Formula	Symmetry	Theory	Volume [Å³ per atom]	experiment
ZrNbSi2O8	I-4m2, #119	PET-OMAD-S (machine-learned potential)	11	-
SrBr2	P42/mnm	PET-OMAD-S (machine-learned potential)	38	SrBr2 (P4/n): volume = 32.22 Å³/atom (diffraction)